With MACE-MPA-0 (machine-learned potential), we obtain for orthorhombic intermetallic Au<sub>2</sub>Cu<sub>3</sub>NiSn<sub>2</sub> (#38) an average volume per atom of 16.1 A^3/atom.

With HSE06, we obtain for monoclinic yttrium copper lead sulfide (YCuPbS<sub>3</sub>) (#11) an average volume per atom of 21.7 A^3/atom.

Calculations on rhombohedral TaSi<sub>6</sub>C<sub>3</sub>Ge<sub>4</sub> (#160) with r2SCAN yield an average volume per atom of 16.6 A^3/atom.

With PBEsol, we obtain for rhombohedral Sn<sub>7</sub>S<sub>2</sub>Se<sub>2</sub>Te<sub>3</sub> (#166) an average volume per atom of 27.4 A^3/atom.

Calculations on trigonal intermetallic Zn<sub>3</sub>PrBi<sub>2</sub> (#164) (+3.6% equibiaxial strain in (0001)) with PBEsol yield an average volume per atom of 23.5 A^3/atom.

With PET-MAD-S 1.6 (machine-learned potential), we obtain for tetragonal PbSnSeTe (#99) (uniaxial strain ε = -1.5% along [001]) an average volume per atom of 31.2 A^3/atom.

Calculations on Co3PtNi2 (P2/m) with PET-OMat-S (machine-learned potential) yield an average volume per atom of 11.8 A^3/atom.

With mBEEF, we obtain for hexagonal hafnium gold boride (HfAuB<sub>4</sub>) (#191) an average volume per atom of 10.1 A^3/atom.

With PBEsol, we obtain for tetragonal intermetallic YPd<sub>2</sub>Bi (#123) (ordered P4/mmm structure with 33% unlike-atom pairs) an average volume per atom of 20.6 A^3/atom.

With SevenNet-0 (machine-learned potential), we obtain for Pb5HgS4Se2 (P-6m2) an average volume per atom of 34.0 A^3/atom.

Calculations on cubic molybdenum fluoride (MoF<sub>6</sub>) (#229) (under 6 GPa pressure) with PET-OMat-S+D3(BJ) (machine-learned potential) yield an average volume per atom of 14.9 A^3/atom. In the lab, MoF6 (Pnma) at ambient pressure shows a volume of 14.21 Å³/atom (diffraction).

Calculations on trigonal hafnium zirconium carbide (HfZr<sub>2</sub>C<sub>2</sub>) (#156) with PET-OMat-S (machine-learned potential) yield an average volume per atom of 15.7 A^3/atom.

With SG4, we obtain for orthorhombic intermetallic RuGa (#71) an average volume per atom of 14.0 A^3/atom. When RuGa (Pm-3m) is measured, the volume is 13.64 Å³/atom (diffraction).

With PBEsol, we obtain for tetragonal Pr<sub>2</sub>Zr<sub>2</sub>O<sub>5</sub>S<sub>2</sub> (#139) (under 2.5 GPa pressure) an average volume per atom of 16.7 A^3/atom.

Calculations on C26H8F4N4S2 (P21/c) with HSE06+D3 yield an average volume per atom of 12.0 A^3/atom. Measurements on it find a volume of 12.05 Å³/atom (298 K, diffraction).

With SG4, we obtain for trigonal B<sub>4</sub>NP<sub>2</sub>As (#156) an average volume per atom of 10.6 A^3/atom.

With r2SCAN, we obtain for MnPd2Co (I4/mmm) an average volume per atom of 14.0 A^3/atom.

Calculations on hexagonal HfMoS<sub>2</sub>Te<sub>2</sub> (#187) with LDA yield an average volume per atom of 22.0 A^3/atom.

With r2SCAN+D3(BJ), we obtain for ZrSnPtS6 (P3m1) (+0.5% biaxial strain in the (0001) plane) an average volume per atom of 21.5 A^3/atom.

Calculations on rock-salt CdS (under 2.5 GPa pressure) with PBEsol yield an average volume per atom of 19.2 A^3/atom. In the lab, CdS (F-43m) at ambient pressure shows a volume of 24.81 Å³/atom (diffraction).

Calculations on orthorhombic intermetallic Pt<sub>2</sub>Ag<sub>5</sub>Au<sub>5</sub> (#47) with MACE-MPA-0 (machine-learned potential) yield an average volume per atom of 17.5 A^3/atom.

Calculations on UNi6Ge6 (P6/mmm) with r2SCAN yield an average volume per atom of 13.8 A^3/atom.

Calculations on tetragonal intermetallic Sc<sub>8</sub>Ru<sub>2</sub>ZnCd (#139) with PBEsol yield an average volume per atom of 20.1 A^3/atom.

With r2SCAN+D3(BJ), we obtain for triclinic C<sub>14</sub>H<sub>4</sub>Se<sub>12</sub> (#2) an average volume per atom of 17.2 A^3/atom.